Simulation summary

## SiO2, (100) film, about 8 Å thick, with Se for the outermost O
DFT (LDA) results
DOS within ~0.2 eV of E_F: 0.086 states/eV per atom

## yttrium tritelluride in Cmcm, 2D sheet, 2 monolayers
vdW-DF-cx results
remark: doubtful
DOS within ~0.2 eV of E_F: 0.249 states/eV per atom

## zirconium dioxide, (101) thin film, roughly 15 angstroms thick
DFT (PBEsol) results
conduction band minimum below the vacuum level: 3.21 eV

## B2 MgAu in Pm-3m
PW91 results
remark: doubtful
DOS within ~0.4 eV of E_F: 0.314 states/eV per atom

## Cs6Y2ScAs3Se3 in P-62m
DFT (PBEsol) results
theoretical energy band gap: 0.00 eV

## B2NP in R3m, (11-20) surface, 8.7 Å film
DFT (PBEsol) results
theoretical energy band gap: 0.18 eV

## HfMoN2 in P-6m2, neutral Mo vacancy, 32-atom cell, from the pure elements
DFT (r2SCAN) results
E_form: -0.34 eV

## YSc4Al2N7 in Cm
SevenNet-0 (machine-learned potential) results
atomic volume: 11.2 Å³/atom

## AgAl(11-20) slab in R-3m, film thickness 7.3 Å
EAM (force field) results
surface energy per unit area: 1.13 J m-2

## InGaPAs in P3m1, germanium dopant on a gallium site (next to 4 As), 1/9 substitution
PBE+D3(BJ) results
theoretical highest occupied to lowest unoccupied eigenvalue gap: 0.000 eV

## InBP2 in P3m1
DFT (PBEsol) results
remark: doubtful: it includes the strain energy of another functional's geometry
formation energy per atom: 0.13 eV per atom

## zinc germanium nitride in R3m, neutral germanium monovacancy, -0.8% biaxial epitaxial strain on (0001) (ordered-phase indexing), 28-atom simulation cell, elemental phases as reference
DFT (PBE) results
remark: doubtful: it includes the strain energy of another functional's geometry
E_form: 4.14 eV

## löllingite (iron diarsenide), neutral iron monovacancy, 24-site supercell, μ_Fe at the Fe-rich limit
DFT (PBEsol) results
E_form: 2.39 eV

## In5AlSb6 in Pmm2, neutral indium monovacancy (site 3 of 3), 24-atom simulation cell
DFT (r2SCAN) results
theoretical highest occupied to lowest unoccupied eigenvalue gap: 0.000 eV

## In3GaAl2Sb6 in P-4m2, neutral antimony monovacancy (site 3 of 3), 24-atom simulation cell
DFT (PBEsol) results
mean outward relaxation of the nearest neighbours around the defect: -0.262 angstrom
maximum host-atom displacement Δr_max: 1.048 angstrom

## diamond cubic silicon(111) slab, film thickness: 18.9 Å, termination: H
RPBE results
ionisation energy: 4.73 eV

## ZrTi3N4 in Pm-3m, neutral titanium on the zirconium site, 32-atom simulation cell
LAK results
DOS within ~0.4 eV of E_F: 0.422 states/eV per atom

## Al3As2Sb in P3m1, neutral aluminum monovacancy (site 3 of 6), 48-atom simulation cell
DFT (LDA) results
remark: doubtful
cell spin magnetic moment: 0.057 μ_B
maximum local spin moment: 0.005 μ_B

## PdAu2Cu5 in P4/mmm
DFT (PBE) results
bulk modulus B_0: 145 GPa

## L12 hafnium trialuminide
DFT (PBEsol) results
formation energy per atom: -0.38 eV per atom
experiment: HfAl3 (I4/mmm): formation enthalpy -148 kJ/mol (give or take 0.021, at 300 K, by direct drop calorimetry)

## zirconium germanate in F222
DFT (PBEsol) results
average high-frequency dielectric constant: 4.423
zero-frequency electronic refractive index (directional average): 2.103

## TiGeSi in F222
AM05 results
DOS within ~0.4 eV of E_F: 0.363 states/eV per atom

## In2GaAlO6 in P-6m2, cadmium dopant on an indium site, 1/6 substitution
DFT (PBEsol) results
theoretical widest band gap in the vicinity of the Fermi level: 1.837 eV
theoretical highest occupied to lowest unoccupied eigenvalue gap: 0.000 eV

## zinc-blende cuprous chloride(110) slab in F-43m, film thickness 5.8 Å
DFT (PBE) results
remark: doubtful: the cells may differ in a second way, such as a distortion that only some of them made, so their differences needn't come from the stated change
theoretical E_g (direct): 1.781 eV
experiment: bulk CuCl (zincblende, F-43m): band gap 3.4 eV

## MoSTe in P-3m1, 2D sheet, 1 ML
PBE+D3(BJ) results
cleaving energy: 0.58 J m-2

## In2SeS in P-3m1, 2D sheet, 2 monolayers
PBE+D3(BJ) results
theoretical E_g (direct): 1.268 eV

## GeBiSbTe4 in R3m
rev-vdW-DF2 results
atomic volume: 31.8 Å³/atom

## gallium(II) telluride, neutral gallium on the tellurium site in a sheet, 36-atom simulation cell
WC results
maximum local spin moment: 0.223 μ_B

## In2NCl in Pmn21, sheet, 1 layer
PBE+D3(BJ) results
conduction band minimum below the vacuum level: 4.56 eV

## zinc-blende gallium(III) arsenide in F-43m, neutral arsenic self-interstitial, 32-atom simulation cell
DFT (PBEsol) results
remark: doubtful
cell spin magnetic moment: 0.903 μ_B

## GeSi2N4 in Pm, carbon dopant on a nitrogen site (site 2 of 8), 6.25% C-doped
DFT (r2SCAN) results
cell length a: 7.812 angstrom
b: 2.958 angstrom
lattice parameter c: 7.806 angstrom
mean dopant–neighbour distance over the 3 closest atoms: 1.839 angstrom
lattice volume change on a per-atom basis: 1.378 %

## Mg2BVO6 in R3, neutral fluorine interstitial, 40-atom simulation cell
DFT (PBEsol) results
maximum host-atom displacement Δr_max: 1.708 angstrom